Calculated properties

GGA-PBEsol run on magnesium telluride [P4₂/mnm] finished: V/N = 34.9 A^3/atom [experiment: MgTe (P63mc): volume 32.42 Å³/atom (diffraction)]
optB88-vdW run on TiTa3Nb2C3 [P3m1], neutral Ti vacancy, 36-atom cell, from the pure elements (remark: doubtful: it includes the strain energy of another functional's geometry) finished: energy of formation = 5.01 eV
TM run on K₂Mn₃S₄ [P2/c], neutral interstitial K, 36-atom cell (remark: not the ground state) finished: net spin magnetic moment per cell = 59 μ_B, maximum atom-resolved spin moment = 4.289 μ_B
r²SCAN run on NaLiB₁₂C₂ [Pm] finished: transverse sound velocity v_t of the polycrystalline aggregate = 8.784 km s⁻¹, Θ_D (elastic) = 1452 K
SevenNet-l3i5 (machine-learned potential) run on HgAlGa₃Sb₄Te [Pm] finished: V/N = 31.1 A^3/atom
MACE-MPA-0 (machine-learned potential) run on CoNiCu [P4mm] finished: formation energy per atom = 0.09 eV/atom
r²SCAN run on strontium copper oxychloride [I4/mmm], neutral Sr vacancy defect, 35-atom cell finished: average outward displacement of the defect's nearest neighbors = 0.157 angstrom, maximum atomic displacement in the host lattice = 0.166 angstrom
HSE03 run on MgSn4ZnO6, neutral Sn vacancy (site 1 of 4) in a sheet, 36-atom cell (remark: doubtful) finished: VBM depth below vacuum = 5.42 eV
HSE run on Au₄AgIn [P2/m] finished: electronic density of states near the Fermi level (within about 0.4 eV) = 0.245 states/eV per atom
HSEsol run on Ta₃VCr₂Co₂ [I4mm] finished: electronic density of states near the Fermi level (within about 0.4 eV) = 0.616 states/eV per atom
r²SCAN run on Al₂MoO₆ [P4₂/mnm] finished: V/N = 9.6 A^3/atom
r²SCAN run on Ag₂AuSn [P4/mmm], neutral Sn-on-Au antisite, 32-atom cell finished: electronic density of states near the Fermi level (within about 0.4 eV) = 0.303 states/eV per atom
HSE06+D3(BJ) run on PtV₂Se₆ [C2/m], nanosheet, 1 layer finished: E_vac − E_F = 5.67 eV
GGA-PBEsol run on La₄RuIr [Cmmm] finished: V/N = 31.6 A^3/atom
HSE run on Ta₈Pt (001) [Fmmm], 6.8 Å film (remark: doubtful: it includes the strain energy of another functional's geometry) finished: E_surf = 3.15 J/m^2
r²SCAN run on Heusler MnCo₂Si [Fm3̄m], Ge-on-Mn substitution, 1 in 8 finished: electronic density of states near the Fermi level (within about 0.4 eV) = 0.287 states/eV per atom, spin polarization near the Fermi level = 80.92 %, net spin magnetic moment per cell = 37 μ_B, maximum atom-resolved spin moment = 3.214 μ_B
GGA-PBEsol run on AuSb (010) [Pnma], 7.6 Å film finished: E_surf = 0.66 J/m^2
PET-OMat-S (machine-learned potential) run on MnFePtNi₅ [Pmmm], vanadium-on-Mn substitution, 1 in 4 finished: substitutional energy = -0.33 eV
HSE run on α-stannous oxide [P4/nmm], Mn-on-Sn substitution, 1 in 16 (remark: doubtful: it includes the strain energy of another functional's geometry) finished: substitutional energy = -0.78 eV
BEEF-vdW run on AuCuGa₂O₄ [P6̄m2], Ni-on-Cu substitution, 1 in 4 finished: substitutional energy = 0.70 eV
HSE run on MoO2Cl2, sheet finished: CBM depth below vacuum = 5.43 eV
r2SCAN+D4 run on KNaHgTe₂ [I4̄m2], neutral Hg-on-Te antisite, 25-atom cell, from the pure elements finished: energy of formation = 1.30 eV
MACE-MPA-0 (machine-learned potential) run on Cu₂Ga₂SeTe₃ [C2], neutral Se vacancy defect, 32-atom cell, from the pure elements finished: energy of formation = 2.69 eV
MACE-MPA-0 (machine-learned potential) run on LuScFe₄C₄ [F222] finished: maximum phonon frequency at Γ (simulation cell) = 789.4 1/cm